1. powellite (calcium molybdenum oxide), tungsten substituting for molybdenum, 1 in 8: r2SCAN+D3(BJ)-ATM substitution energy -0.74 eV
2. La3Pd2Ag (R-3c), neutral La-on-Ag antisite, 24-atom cell, from the pure elements: HSE06 (remark: doubtful: it includes the strain energy of another functional's geometry) formation energy 1.07 eV
3. uranyl dichloride (No. 166): HSE06+D3(BJ) volume 19.3 Å³/atom [expt.: UO2Cl2 (Pnma): volume = 20.99 Å³/atom (diffraction)]
4. Ni6Zn8Ga (R-3): HSE06 density of states within about 0.4 eV of the Fermi level 0.372 states/eV per atom
5. ordered SrTa₀.₅Nb₀.₅NO₂ (No. 79): HSE06 density 6.782 g/cm³, mean distance to the nearest neighbour 2.049 Å, lattice constant a 5.571 Å, lattice constant c 8.537 Å, mean distance from Nb to its 5 nearest neighbours 1.982 Å, mean distance from Ta to its 5 nearest neighbours 1.980 Å
6. Na2Te2AsPO10 (P1): r2SCAN (remark: doubtful) hole mass (harmonic mean over directions) 1.194 m_e
7. Zn₆HgTe₇ (No. 1), neutral tellurium vacancy (site 5 of 7), 28-atom cell, from the pure elements: r2SCAN formation energy 3.34 eV
8. Ga₆InAs₇ (No. 119), neutral indium-on-arsenic antisite defect (site 1 of 4), 28-atom cell, from the pure elements: r2SCAN formation energy 2.57 eV
9. PdMgSrSi₂ (No. 119), neutral palladium vacancy, 25-atom cell: r2SCAN mean outward shift of the defect site's first shell of neighbours 0.185 Å, largest shift of a host atom 0.200 Å
10. MoTa₂HfC₄ (No. 12), (0 1 0) face, 6.3 Å film: HSE12+SOC work function 4.02 eV
11. AlNi₄ (No. 87): r2SCAN volume 10.9 Å³/atom
12. Fe5Al3B2 (P4/mbm), neutral Al vacancy (15-fold site), 40-atom cell, from the pure elements: MS-PBEl (remark: doubtful: it includes the strain energy of another functional's geometry) formation energy 2.71 eV
13. VTi₃Hf₂N₆ (No. 6), fluorine substituting for nitrogen (next to 2 Hf, 2 Ti and 2 V), 1 in 12: r2SCAN lattice constant a 4.366 Å, lattice constant b 4.375 Å, lattice constant c 6.929 Å, mean distance from the doped site to its 6 nearest neighbours 2.337 Å, change in volume per atom 1.593 %
14. U₃HfN₄ (No. 221): LDA volume 13.0 Å³/atom
15. Hg2ZnS3 (Cmc21): Stillinger-Weber (force field) shear modulus (Hill average) 22.05 GPa, Young's modulus (Hill average) 59.88 GPa, Poisson's ratio (Hill average) 0.358, longitudinal speed of sound in a polycrystal 3.853 km/s, transverse speed of sound in a polycrystal 1.813 km/s, elastic Debye temperature 212.9 K
16. PtPd2Ni9 (P4/mmm), Zn substituting for Pt, 1 in 4: PBEsol substitution energy -0.26 eV
17. Pt₅Fe (No. 189), (101̄0) face, 4.1 Å film: r2SCAN mean distance to the nearest neighbour 2.607 Å, distance between the film's outermost nuclei 2.578 Å, shortest distance between two atoms 2.573 Å
18. SnCdSc₂O₆ (No. 146), neutral scandium vacancy (site 1 of 2), 40-atom cell: HISS computed gap between filled and empty levels 2.670 eV, net spin moment of the cell 3 μB, largest spin moment on one atom 0.773 μB
19. LaAgO (P4/nmm), (100) surface, 10.0 Å film: r2SCAN electron affinity 2.28 eV
20. Al₆Cu₃LiNi₂Y₆ (No. 174): r2SCAN density of states within about 0.4 eV of the Fermi level 0.688 states/eV per atom
21. Ti2TaNbO8 (Cm), Cl substituting for O (site 1 of 8), 1 in 32: HSE06 (remark: doubtful: the cell isn't fully relaxed) density of states within about 0.4 eV of the Fermi level 0.123 states/eV per atom
22. SrYPt2P2 (P-3m1), Se substituting for P, 1 in 8: PBEsol+D3(BJ)-ATM density of states within about 0.4 eV of the Fermi level 0.294 states/eV per atom
23. AuHfN (No. 166): PBEsol volume 15.9 Å³/atom
24. IrRhGe4 (I41/amd), (100) surface, 8.3 Å film: r2SCAN+SOC computed band gap 0.00 eV